With r2SCAN+D3(BJ)-ATM, we obtain for Br1 H2 La1 (No. 166) (pressurized to 3 GPa) a calculated band gap of 2.69 eV.
With HISS, we obtain for Hg1 Ni1 (No. 221) a calculated band gap of 0.00 eV.
In experiments on unstrained Bi2Se2Te (alloy, R-3m), the band gap is 0.25 eV (ARPES at 10-80 K). With HSE06+D3(BJ), we obtain for skippenite (Bi2Se2Te) (R-3m) (+1.2% shear strain between [1-100] and [11-20]) a calculated band gap of 1.03 eV.
Calculations on Pt3 Sn1 Te8 (No. 12) with rVV10 yield a calculated band gap of 0.00 eV.